SrNbO3 (Pnma): calculated and measured properties

### Volume
| source | value | notes |
|---|---|---|
| DFT (PBEsol) | 12.88 Å³/atom | calculated |
| DFT (PBE) | 13.32 Å³/atom | calculated |
| DFT (r2SCAN) | 13.08 Å³/atom | calculated |
| MACE-MPA-0 (machine-learned potential) | 13.44 Å³/atom | calculated |
| CHGNet 0.3.0 (machine-learned potential) | 13.53 Å³/atom | calculated |
| r2SCAN+D3(BJ)-ATM | 13 Å³/atom | calculated |
| SevenNet-0 (machine-learned potential) | 13.57 Å³/atom | calculated |
| r2SCAN+rVV10 | 12.98 Å³/atom | calculated |
| measured | 13.07 Å³/atom | diffraction |